Crystal & Space group & System & experiment & Functional & Remark & Result \\
\hline
CdSnS$_2$ & No. 99 & - & - & rev-vdW-DF2 & - & average volume per atom 24 Å3/atom \\
ordered Ga$_{0.75}$Al$_{0.25}$As & No. 121 & uniaxially strained by +1% along [100] & - & GFN1-xTB (tight binding) & - & energy difference ΔE with respect to the unstrained lattice 0.397 meV per atom; σ (uniaxial, tension positive) 0.531 GPa \\
caesium germanium chloride & No. 221 & cell parameters taken from CsGeBr$_3$ & - & DFT-r2SCAN & - & hole conductivity effective mass (directional harmonic mean) 0.176 m₀ \\
Ga$_4$P$_2$AsSb & No. 160 & - & - & DFT-PBE & - & E$_f$ -0.3 eV atom⁻¹ \\
Nb$_2$WMoS$_8$ & No. 25 & cell parameters taken from Nb$_2$WMoSe$_8$ & - & rev-vdW-DF2 & - & nearest-neighbor distance averaged over all atoms 2.455 angstrom; mean distance between the sulfur site and the 3 closest atoms 2.475 angstrom \\
WMoS$_2$Te$_2$ & No. 6 & under uniaxial strain of +1.6% in the [010] direction, other dimensions fixed & - & PBE+D3(BJ) & - & nearest-neighbor distance averaged over all atoms 2.523 angstrom; min. W–1NN distance 2.388 angstrom; maximum distance from W to its first-shell neighbors 2.954 angstrom \\
TiTaSi & Pnma & - & - & MACE-MPA-0 (machine-learned potential) & without LO-TO splitting & highest-frequency Γ mode without LO–TO splitting 401 cm-1 \\
aluminum orthotantalate & No. 12 & -3.6% equibiaxial strain in (001) & - & DFT-PBEsol & doubtful & hole conductivity effective mass (directional harmonic mean) 2.432 m₀; energy difference ΔE with respect to the unstrained lattice 42.22 meV per atom \\
RbKRe4As4 & C2/m & +1.5% biaxial strain in the (010) plane & - & DFT (LDA) & - & density of states N(E) averaged over approximately E$_F$ ± 0.2 eV 0.537 states/eV per atom \\
CuAlC$_2$O$_6$ & No. 148 & (0001) biaxial strain, ε$_∥$ = +1.5%, ε$_⊥$ = 0 & - & MACE-MPA-0 (machine-learned potential) & - & energy difference ΔE with respect to the unstrained lattice 4.042 meV per atom; mean in-plane normal stress in the tension-positive convention 4.290 GPa \\
B2 CoFe & No. 221 & -3.6% equibiaxial strain in (001) & unstrained CoFe (Pm-3m): volume 11.66 Å³/atom (diffraction) & DFT-PBEsol & - & average volume per atom 11 Å3/atom \\
ordered FeS$_{0.5}$Se$_{0.5}$ & No. 187 & under 4 GPa pressure & - & DFT-PBEsol & - & theoretical bandgap 0.0 eV \\
ordered AlP$_{0.625}$As$_{0.375}$ & No. 6 & cell parameters taken from Ga$_8$P$_5$As$_3$ & - & DFT-PBE & - & nearest-neighbor distance averaged over all atoms 2.402 angstrom; mean distance between the aluminum site and the 4 closest atoms 2.422 angstrom \\
La$_2$AgCuGe$_4$ & No. 115 & - & - & DFT-PBE & - & volumetric mass density 6.777 g/cc; nearest-neighbor distance averaged over all atoms 2.832 angstrom; lattice parameter a 4.202 angstrom; lattice constant c 10.27 angstrom; Ge-site bond distance averaged over the first neighbor shell 2.939 angstrom \\
NiAs2 & Fm-3m & +0.5% uniaxial strain along [110] & - & DFT-PBEsol & - & lowest Γ-point phonon frequency excluding acoustic modes (imaginary reported as negative) 167.8 cm-1 \\
AgCu$_2$Al$_3$ & No. 123 & - & - & PET-OMat-S (machine-learned potential) & - & average volume per atom 14 Å3/atom \\
AlInGa6As8 & I-42m & +0.5% uniaxial strain along [100] & - & HSE06@PBE & - & theoretical lowest direct band-gap energy E$_{dir}$ 1.420 eV \\
K4As3 & Cmcm & - & - & PET-OMat-S (machine-learned potential) & - & modulus of rigidity (Hill average) 10.33 GPa; Young's modulus E in the Hill approximation 25.52 GPa; ν$_{VRH}$ 0.236; polycrystalline longitudinal elastic wave velocity v$_l$ 3.360 km/s; aggregate shear-wave velocity V$_S$ 1.976 km/s; elastic Debye temperature θ$_D$ 200.9 K \\
Suzuki-type Na$_6$CdCl$_8$ & - & - & - & DFT (LDA) & - & theoretical bandgap 3.9 eV \\
Ru$_3$HgC & No. 221 & uniaxially strained by -1% along [110] & - & DFT-PBE & - & density of states N(E) averaged over approximately E$_F$ ± 0.2 eV 1.286 states/eV per atom; energy difference ΔE with respect to the unstrained lattice 1.029 meV per atom; σ (uniaxial, tension positive) -2.510 GPa \\
zirconium(III) nitride & No. 194 & - & ZrN (Fm-3m): bulk modulus 248 GPa & DFT-PBE & - & incompressibility 242 GPa \\
LiAgIn$_2$Se$_4$ & No. 82 & - & - & PET-OMat-S (machine-learned potential) & - & lowest Γ-point phonon frequency excluding acoustic modes (imaginary reported as negative) 40.15 cm-1 \\
hcp Au & P63/mmc & -0.5% biaxial strain in the (11-20) plane & unstrained Au (P63/mmc): volume 17.77 Å³/atom (diffraction) & EAM (force field) & - & average volume per atom 17 Å3/atom \\
Pd$_2$AuAg & No. 12 & under 15 GPa pressure & - & PET-OMat-S (machine-learned potential) & - & average volume per atom 15 Å3/atom \\